formula	symmetry	system	functional	remark	result	lab value
intermetallic Hf4Zr2InBi2	Amm2, No. 38	-	PBEsol	-	Debye temperature from elastic wave velocities 230.6 K	-
CdHgZn4Te6	P3m1	-	r²SCAN	-	lattice parameter a 4.411 angstrom; length of lattice vector c 21.94 angstrom; density ρ 6.018 g/cm3; mean nearest-neighbour distance 2.691 angstrom	-
stannite copper zinc germanium selenide	-	at p = 1 GPa	LDA	-	volume per atom 20.7 A^3/atom	Cu2ZnGeSe4 (I-42m) at ambient pressure: volume = 21.73 Å³/atom (diffraction)
titanium tungsten oxide (TiW2O8)	P-3m1, No. 164	-	r2SCAN0	-	theoretical band gap Eg 5.01 eV	-
aluminum niobate	P2_12_12, No. 18	(100)-plane biaxial strain: +1%	SevenNet-l3i5 (machine-learned potential)	-	volume per atom 10.7 A^3/atom	-
intermetallic Pd8Zn3	C2/m, No. 12	-	SevenNet-0 (machine-learned potential)	without LO-TO splitting	highest Γ-point phonon frequency 179 cm^-1	-
vanadium tantalum silicide (VTaSi)	I4/mmm, No. 139	-	PET-OMAD-S (machine-learned potential)	-	formation energy -0.26 eV/atom	-
Lu5Se4O	I4/mmm, No. 139	-	r²SCAN	-	volume per atom 20.7 A^3/atom	-
MgSb4Te7	P-3m1, No. 164	-	TPSS	-	theoretical min. direct gap 0.324 eV	-
ferrous pyrophosphate	P2_1/c, No. 14	-	PBEsol	-	formation energy -1.78 eV/atom	-
TiNb2AlC2	P63/mmc	+2.25% shear strain between [1-100] and [0001]	r²SCAN	-	theoretical band gap Eg 0.00 eV	-
bismuth niobate	Cmc2_1, No. 36	uniaxially strained by +2% along [100], zero transverse strain	LAK	-	theoretical min. direct gap 3.284 eV	unstrained BiNbO4 (P-1): band gap = 3.36 eV (powder, diffuse reflectance)
Sn3GeO	Cmcm, No. 63	-	PBEsol	-	volume per atom 20.6 A^3/atom	-
intermetallic CoNi	R-3m, No. 166	-	PBEsol	-	formation energy 0.01 eV/atom	-
Sb4MnSe8	R-3m	on the lattice of Ti4MnSe8	PBEsol+DMFT	-	largest persistent d-electron local moment in the paramagnet 3.286 μ_B; largest instantaneous d-electron local moment 3.499 μ_B	-
Ga3AlSe3S	P3m1	-	HSE06+D3	-	theoretical min. direct gap 2.255 eV	-
intermetallic MnPb2	I4/mcm, No. 140	same cell size and shape as MnSn2	LDA	-	density of states N(E) averaged over approximately EF ± 0.4 eV 0.673 states/eV per atom; spin polarisation of the electronic states near the Fermi level -20.01 %; highest spin moment of any atom 2.082 μ_B; MAE per atom (> 0 for easy axis) -0.174 meV/atom; K_MCA (> 0 for an easy axis) -1.541 MJ/m³; local orbital moment on the most magnetic species 0.058 μ_B	-
InAlPAs	Pmm2	at 6 GPa	PBEsol	-	softest optical mode frequency at q = 0 (negative if unstable) 62.17 cm^-1; mean electronic dielectric constant ε∞ 10.08; long-wavelength index of refraction (isotropic average) 3.174	-
Cu4In4Se7S	Imm2, No. 44	-1.2% uniaxial deformation along [010]	r²SCAN	-	E_strained − E_unstrained 0.844 meV/atom; σ_uniaxial (tensile > 0) -0.869 GPa	-
Sr2Mg2AgAu3Zn2	C2, No. 5	-	PBEsol	-	formation energy -0.44 eV/atom	-
Ag15P4S16Cl3	I-43d, No. 220	+3% biaxial strain parallel to (110), zero out-of-plane strain	r²SCAN	-	E_strained − E_unstrained 13.12 meV/atom; ⟨σ∥⟩ (tension positive) 3.012 GPa	-
barium cobalt nickel oxide (BaCoNi3O8)	R-3m, No. 166	-	r²SCAN	-	magnetic moment 0.08 μ_B/atom	-
hafnium tantalum carbide (Hf2Ta2C3)	C2/m, No. 12	-	r²SCAN	-	density of states N(E) averaged over approximately EF ± 0.2 eV 0.273 states/eV per atom	-
calcium orthovanadate	C2/m, No. 12	-2.25% uniaxial deformation along [010]	PBEsol	-	volume per atom 12.7 A^3/atom	-